Task: estimate the GGA-PBEsol result for defect chalcopyrite mercury gallium selenide (-0.75% axial strain in the [001] direction) (remark: without LO-TO splitting).
Answer: highest zone-center phonon 254 cm⁻¹

When In0.5Al0.5N (alloy, wurtzite, P63mc) is measured, the optical gap is 2.56 eV (film, sputtered on sapphire, degenerate n-type 10^20-10^21 cm-3, Burstein-Moss shifted).
Q: What does B3LYP give for ordered In0.5Al0.5N (space group P3m1)?
A: The calculated band gap is 2.4 eV.

Task: estimate the GGA-PBE result for MgHgZn2S4 (space group P3m1) (under biaxial strain of -2.4% in the (0001) plane).
Answer: volume 22 Å³ per atom

Q: What does PBEsol+D3(BJ) give for a freestanding sheet of ordered GaTe0.5Se0.5 (remark: without LO-TO splitting)?
A: The highest zone-center phonon is 304 cm⁻¹.

Q: What does WC give for Fe3GaB (space group Pm-3m) (spin-restricted) (remark: doubtful)?
A: The density of states within about 0.4 eV of the Fermi level is 1.512 states/eV per atom.

Experimentally, Co (Fm-3m) has a volume of 11.17 Å³/atom (diffraction).
Q: What does PET-OMat-S (machine-learned potential) give for Co (space group Fm-3m)?
A: The volume is 11 Å³ per atom.

Q: What does r²SCAN+D4 give for In4Se3S (space group P3m1)?
A: The electron effective mass is 0.12 electron masses.

Task: estimate the HSE06@PBE result for Pb6Cd2S3Se5 (space group Pm).
Answer: calculated smallest direct gap 0.926 eV

Q: What does r²SCAN give for Hf2Zr2C3N (space group R-3m) (remark: doubtful: it includes the strain energy of another functional's geometry)?
A: The formation energy is -1.4 eV per atom.

Q: What does r²SCAN0 give for BaLa2TiO6 (space group R32)?
A: The calculated smallest direct gap is 4.625 eV.

Q: What does DFT-LDA give for Zn5SSe2Te2 (space group Imm2) (-2.4% axial strain in the [100] direction)?
A: The electron effective mass is 0.08 electron masses.

Task: estimate the PW91 result for NbNi9Al2 (space group P4/mmm) (+0.75% uniaxial strain along [100]) (remark: doubtful).
Answer: density of states within about 0.4 eV of the Fermi level 0.495 states/eV per atom

Task: estimate the r²SCAN result for Ti3NbSi2Ge2 (space group Pmmm).
Answer: volume 16 Å³ per atom

Task: estimate the DFT-LDA result for AuNiO2 (space group P63/mmc) (under uniaxial strain of +3% in the [1-100] direction, other dimensions fixed).
Answer: density of states within about 0.2 eV of the Fermi level 0.606 states/eV per atom, spin polarisation near the Fermi level 40.29 % and largest spin moment on one atom 0.428 μB

Task: estimate the GGA-PBEsol result for BeTe3 (space group P-421m) (remark: without LO-TO splitting).
Answer: highest zone-center phonon 334 cm⁻¹

Task: estimate the MACE-MPA-0 (machine-learned potential) result for TiV2NbSi8 (space group Pmm2).
Answer: formation energy -0.4 eV per atom

Q: What does GGA-PBEsol give for AuSbTe2O8 (space group P2)?
A: The density is 6.510 g/cm³, the mean distance to the nearest neighbour is 1.963 Å, the lattice constant a is 5.206 Å, the lattice constant b is 6.569 Å, the lattice constant c is 5.382 Å and the β of the conventional cell is 103.4 °.

Q: What does PBE+D3(BJ) give for Mo2S2SeTe (space group P3m1)?
A: The volume is 19 Å³ per atom.

Task: estimate the rev-vdW-DF2 result for Janus SnSSe (space group P3m1).
Answer: bulk modulus 33 GPa

Task: estimate the GGA-PBEsol result for CoCuGaSb (space group Pmc21) (under biaxial strain of +2% in the (001) plane).
Answer: lattice constant a 3.710 Å, lattice constant b 5.981 Å, lattice constant c 5.543 Å, density 8.476 g/cm³, mean distance to the nearest neighbour 2.438 Å and shortest distance from Ga to its first shell of neighbours 2.359 Å

Q: What does DFT-LDA give for ordered InSe0.5S0.5 (space group P3m1)?
A: The calculated band gap is 0.4 eV.

Q: What does r²SCAN give for Ge2Sn3SiN8 (space group Pm)?
A: The volume is 14 Å³ per atom.

Q: What does r²SCAN give for PbSrTi2O6 (space group P4/mmm) (at 20 GPa)?
A: The hole mass (harmonic mean over directions) is 0.473 m_e.

In the lab, S (rhombic α, Fddd) at ambient pressure shows a density of 2.07 g/cm³ (293 K).
Q: What does GGA-PBEsol give for S (sulphur) (space group Pm-3m) (P = 4.5 GPa)?
A: The density is 3.398 g/cm³, the mean distance to the nearest neighbour is 2.502 Å and the shortest distance from S to another atom is 2.502 Å.